Simulation summary

We ran DFT (PBE) on ZrSi3Ge4 (Amm2) and found that its heat of formation is 0.2 eV/atom.
When lithium orthogermanate (P-1) (+2% equibiaxial strain in (001)) is calculated with PET-OMat-S (machine-learned potential), the volume per atom is 10 Å³/atom. When unstrained Li4GeO4 (Cmcm) is measured, the volume is 9.60 Å³/atom (diffraction).
When ScInTe3 (P3m1) is calculated with PBE+D3(BJ), the volume per atom is 34 Å³/atom.
We ran DFT (r2SCAN) on ilmenite-type MnNiO3 (R-3) (+1.5% uniaxial strain along [1-100]) (remark: not the ground state) and found that its largest local spin magnetic moment μ_spin is 3.032 μ_B. Experiment gives unstrained MnNiO3 (R-3) an ordered moment of 2.2 μB (for Mn, neutron diffraction).
When Ge3C (P3m1) (+0.8% equibiaxial strain in (0001)) is calculated with GFN1-xTB (tight binding), the D(E) averaged from about 0.2 eV below to about 0.2 eV above EF is 0.136 states/eV per atom, the E_strain is 1.372 meV per atom and the half-trace of the in-plane stress tensor (compression negative) is 1.410 GPa.
When AgCrTe2 (R3m) is calculated with r²SCAN+rVV10, the volume per atom is 26 Å³/atom.
We ran DFT (PBEsol) on Nb2VN3 (P-6m2) and found that its volume per atom is 10 Å³/atom.
We ran DFT (PBEsol) on Ca3Pb (Pm-3m) and found that its volume per atom is 31 Å³/atom.